Calculated properties

MgBe2Zn2Se5 (space group R3m)
functional: r²SCAN
me*: 0.19 mₑ

CoPd7 (space group I4/mmm)
functional: MACE-MPA-0 (machine-learned potential)
enthalpy of formation: 0.01 eV atom⁻¹

chalcopyrite CdSiAs2 (space group I-42d), -1% biaxial strain in the (100) plane
functional: PET-MAD-S 1.6 (machine-learned potential)
strain energy per atom: 1.425 meV per atom
mean in-plane stress (negative in compression): -0.946 GPa

ZnSe (space group P3m1)
functional: PBEsol+D3
theoretical electronic band gap: 1.20 eV
measured: ZnSe (F-43m): band gap = 2.58 eV (298 K)

Na2In2S3Te (space group C2)
functional: r²SCAN
me*: 0.28 mₑ

infinite-layer SrCuO2, uniaxial strain ε = +1.5% along [100]
functional: r²SCAN
remark: without LO-TO splitting
top zone-centre optical mode: 531 cm^-1
measured: unstrained SrCuO2 (Cmcm): highest zone-centre phonon = 580 cm⁻¹ (single crystal, polarized far-infrared reflectivity fit)

Y4S3O4 (space group Amm2)
functional: PBEsol
atomic volume: 16.4 Å3/atom

HfNb2Au (space group P4/mmm)
functional: r²SCAN
theoretical electronic band gap: 0.00 eV